According to HSE03, orthorhombic Ag6Cl5I [Cmmm] has a calculated energy gap of 1.79 eV.

According to PBE0, cubic Cs2AgBiF6 [Fm-3m] has a calculated energy gap of 4.85 eV.

At the DFT-HSE06 level, cubic NaMnH3 [Pm-3m] (biaxially strained by +0.75% in the (111) plane) (remark: not the ground state) shows a calculated energy gap of 2.56 eV.

At the DFT-PBEsol level, trigonal In3Ga2AlAsN5 [P3m1] (at 4 GPa) shows a calculated energy gap of 0.00 eV.

According to HSE06@PBE, monoclinic YGa2AlN4 [Pm] (biaxially strained by -0.8% in the (001) plane) has a calculated energy gap of 2.99 eV.

According to PBE+D3(BJ), HfPtS2Se2 [Pm] (+1.5% shear strain between [010] and [100]) has a calculated energy gap of 0.40 eV.

According to DFT-PBEsol, tetragonal In4PSb3 [P-4m2] has a calculated energy gap of 0.00 eV.

At the PBE+D3 level, trigonal In2Ga2Se3Te [P3m1] ([11-20]–[0001] shear strain: +3.6%) shows a calculated energy gap of 0.00 eV.

At the r2SCAN+D3(BJ) level, trigonal Be2BiI [P3m1] shows a calculated energy gap of 0.28 eV.

According to PBEsol+D3, AuCu3-type LaSn3 has a calculated energy gap of 0.00 eV. When it is measured, the band gap is 0 eV (a metal, no gap).

According to DFT-HSE06, tetragonal K2CuCl4 [P4/mmm] (at the lattice parameters of K2PdCl4) has a calculated energy gap of 2.39 eV.

According to RPBE, orthorhombic SiGe [Imm2] has a calculated energy gap of 0.51 eV. When Si0.5Ge0.5 (alloy, amorphous) is measured, the optical gap is 1.45 eV (film, hydrogenated a-Si,Ge:H, about 50 at.% Ge, glow discharge, Tauc plot).

According to rev-vdW-DF2, trigonal CdSc4Te7 [P-3m1] has a calculated energy gap of 0.29 eV.

According to PBE+D3(BJ), rhombohedral RbBiO2 [R-3m] has a calculated energy gap of 0.73 eV.

According to DFT-r2SCAN, NiFe [P4/mmm] (+6.75% shear strain between [001] and [110]) has a calculated energy gap of 0.00 eV.

According to HSE06@PBE, Li2TaNbO6 [R3] has a calculated energy gap of 5.44 eV.

At the DFT (LDA) level, monoclinic NiPS3 [C2/m] (remark: doubtful: the gap is so narrow that the bands may be crossed or inverted) shows a calculated energy gap of 0.11 eV. Experimentally, it has a band gap of 1.6 eV (monoclinic, approximate).

According to HSE06@PBE, tetragonal BAlN2 [P-4m2] has a calculated energy gap of 4.44 eV.

At the DFT-PBEsol level, tetragonal NaLiAu2Se2 [P4mm] shows a calculated energy gap of 0.00 eV.

At the DFT-r2SCAN level, tetragonal La2NiZnSb4 [P-4m2] (at 8 GPa) shows a calculated energy gap of 0.00 eV.

According to WC, hexagonal MgCu2HfO4 [P-6m2] has a calculated energy gap of 0.00 eV.

According to TPSS, cubic WMoO6 [Fm-3m] (uniaxial strain ε = +1% along [111]) has a calculated energy gap of 0.23 eV.

According to DFT-HSE06, tetragonal Ga4PBi2Sb [I-42m] has a calculated energy gap of 0.00 eV.

At the DFT-r2SCAN level, tetragonal Cu2PbTiO4 [I-4m2] shows a calculated energy gap of 0.00 eV.

According to HSE06@PBE, α-quartz SiO2 [P3_121] (biaxially strained by -1% in the (0001) plane) has a calculated energy gap of 7.58 eV. When unstrained SiO2 (quartz, P3121) is measured, the band gap is 9.0 eV (approximate).

At the DFT-PBE level, orthorhombic KNbO3 [Amm2] shows a calculated energy gap of 1.99 eV.

According to PBE+U, La2BiAlO6 [P4/mmm] has a calculated energy gap of 0.00 eV.

At the TPSS level, rhombohedral AgSbHf2O6 [R3] (at the lattice parameters of AgSbTi2O6) shows a calculated energy gap of 2.77 eV.

According to DFT (LDA), orthorhombic HgAsNI2 [Amm2] (at 1.5 GPa) has a calculated energy gap of 1.14 eV.

According to optB88-vdW, WMo [Ama2] (+0.8% biaxial strain in the (010) plane) has a calculated energy gap of 0.00 eV.

At the DFT-PBEsol level, Ge2Bi2Se2Te3 [Cm] (remark: doubtful: the gap is so narrow that the bands may be crossed or inverted) shows a calculated energy gap of 0.13 eV.

At the PBE0@PBE level, ZnSiN2 [P3m1] (+3.6% biaxial strain in the (0001) plane, other dimensions held) shows a calculated energy gap of 2.50 eV.